Computed values

| Compound | Symmetry | System | Functional | Result | experiment |
|---|---|---|---|---|---|
| SnSiGe2 | P3m1, trigonal | +2.4% [11-20] uniaxial strain | PBE | lattice parameter a 4.180 angstrom; length of lattice vector c 13.68 angstrom; density ρ 4.616 g/cc; average distance from each atom to its closest neighbor 2.512 angstrom; shortest Ge–neighbor distance in the first coordination shell 2.421 angstrom; longest Ge bond length in the first coordination shell 2.685 angstrom | - |
| VHfO4 | P21/c, monoclinic | -0.8% [010] uniaxial strain | PBEsol | lattice parameter a 5.544 angstrom; lattice constant b 4.654 angstrom; length of lattice vector c 5.564 angstrom; density ρ 7.411 g/cc; average distance from each atom to its closest neighbor 1.936 angstrom; shortest O–neighbor distance in the first coordination shell 1.900 angstrom | - |
| monoclinic TiO | C2/m, monoclinic | -2% (001) biaxial strain | PBE | lattice parameter a 9.145 angstrom; lattice constant b 4.085 angstrom; length of lattice vector c 5.933 angstrom; density ρ 5.009 g/cc; average distance from each atom to its closest neighbor 2.029 angstrom; shortest O–neighbor distance in the first coordination shell 2.000 angstrom | TiO (C2/m): a = 9.342 Å (polycrystal, powder XRD, on the paper's own axes); unstrained TiO (α, monoclinic, C2/m): density = 4.93 g/cm³ (theoretical density) |
| Mo3TaS8 | Imm2, orthorhombic | -1% [010] uniaxial strain | PBE+D3(BJ) | lattice parameter a 3.192 angstrom; lattice constant b 23.65 angstrom; length of lattice vector c 5.532 angstrom; density ρ 5.767 g/cc; average distance from each atom to its closest neighbor 2.409 angstrom; shortest Mo–neighbor distance in the first coordination shell 2.405 angstrom | - |
| Li2HfWO6 | R3 | - | PBE | lattice parameter a 5.211 angstrom; length of lattice vector c 13.96 angstrom; density ρ 7.168 g/cc; average distance from each atom to its closest neighbor 1.966 angstrom | - |
| TiZr2GeO8 | Cm, monoclinic | +1% (100) biaxial strain | r2SCAN | lattice parameter a 12.43 angstrom; lattice constant b 3.890 angstrom; length of lattice vector c 6.923 angstrom; density ρ 4.470 g/cc; average distance from each atom to its closest neighbor 1.893 angstrom; shortest Ti–neighbor distance in the first coordination shell 1.815 angstrom | - |
| Co2PdPbO4 | P2/m, monoclinic | -0.75% [010] uniaxial strain | PBEsol | lattice parameter a 4.886 angstrom; lattice constant b 2.893 angstrom; length of lattice vector c 6.560 angstrom; density ρ 9.149 g/cc; average distance from each atom to its closest neighbor 1.971 angstrom; shortest O–neighbor distance in the first coordination shell 1.850 angstrom | - |
| NiPdGeSi | P21/m, monoclinic | +4.5% (001) biaxial strain | PBE | lattice parameter a 5.735 angstrom; lattice constant b 3.605 angstrom; length of lattice vector c 5.789 angstrom; density ρ 7.378 g/cc; average distance from each atom to its closest neighbor 2.409 angstrom; shortest Pd–neighbor distance in the first coordination shell 2.486 angstrom | - |
| α-WO3 | P4/nmm, tetragonal | - | LDA | lattice parameter a 5.305 angstrom; length of lattice vector c 3.876 angstrom; density ρ 7.057 g/cc; average distance from each atom to its closest neighbor 1.829 angstrom; shortest W–neighbor distance in the first coordination shell 1.769 angstrom; longest W bond length in the first coordination shell 2.107 angstrom | a = 5.303, c = 3.935 Å (diffraction); WO3 (P21/c): density = 7.16 g/cm³ (crystalline, approximate) |
| MoWNb2S8 | Pmm2, orthorhombic | -1% (010) biaxial strain | r2SCAN+D3(BJ) | lattice parameter a 3.227 angstrom; lattice constant b 12.21 angstrom; length of lattice vector c 5.593 angstrom; density ρ 5.442 g/cc; average distance from each atom to its closest neighbor 2.411 angstrom; shortest W–neighbor distance in the first coordination shell 2.399 angstrom | - |
| rock-salt InSe | Fm-3m | - | PBE | lattice parameter a 5.914 angstrom; density ρ 6.222 g/cc; average distance from each atom to its closest neighbor 2.957 angstrom | InSe (rhombohedral, R3m): density = 5.53 g/cm³ |
| IrPd5GeSi2 | Amm2, orthorhombic | +1.5% (010) biaxial strain | r2SCAN | lattice parameter a 3.772 angstrom; lattice constant b 10.69 angstrom; length of lattice vector c 6.633 angstrom; density ρ 10.60 g/cc; average distance from each atom to its closest neighbor 2.425 angstrom; shortest Si–neighbor distance in the first coordination shell 2.311 angstrom | - |
| PdCo | R-3m, rhombohedral | P = 1.5 GPa | PBEsol | lattice parameter a 2.631 angstrom; length of lattice vector c 12.65 angstrom; density ρ 10.86 g/cc; average distance from each atom to its closest neighbor 2.599 angstrom; shortest Pd–neighbor distance in the first coordination shell 2.599 angstrom; longest Pd bond length in the first coordination shell 2.631 angstrom | - |
| NiTl2F5 | Cmcm, orthorhombic | - | PBE+U | lattice parameter a 6.040 angstrom; lattice constant b 14.38 angstrom; length of lattice vector c 6.071 angstrom | - |
| Ni2Fe5 | C2/m, monoclinic | - | PBE | lattice parameter a 16.78 angstrom; lattice constant b 3.936 angstrom; length of lattice vector c 2.469 angstrom; density ρ 8.159 g/cc; average distance from each atom to its closest neighbor 2.438 angstrom; ∠(a, c) of the conventional cell 97.99 deg | - |
| WAsI | P-6m2, hexagonal | P = 1 GPa | PBE+D3(BJ) | lattice parameter a 3.340 angstrom; length of lattice vector c 12.67 angstrom; density ρ 10.46 g/cc; average distance from each atom to its closest neighbor 2.669 angstrom; shortest W–neighbor distance in the first coordination shell 2.548 angstrom; longest W bond length in the first coordination shell 2.791 angstrom | - |